Ta2NbP3, film with its surfaces parallel to the (10-10) planes, ~10 Å thick ({11-20} of the parent hexagonal lattice) / optB88-vdW / density of states within about 0.2 eV of the Fermi energy: 0.489 states/eV per atom
Cs2ReFBr5 (I4mm), (100) facet, 3.7 Å thin film / HISS (remark: not the ground state) / largest on-site spin moment: 1.715 μB
hexagonal Ga2S3 (P6_1) / SCAN / calculated largest gap near E_F: 2.212 eV / calculated E_LUMO − E_HOMO: 2.212 eV [expt.: Ga2S3 (monoclinic, Cc): band gap = 3.05 eV (single crystal, 300 K, thermoreflectance)]
Sr2SbBr (R-3m), (11-20) surface, 9.5 Å film / HSE12 / calculated minimum direct band gap: 1.649 eV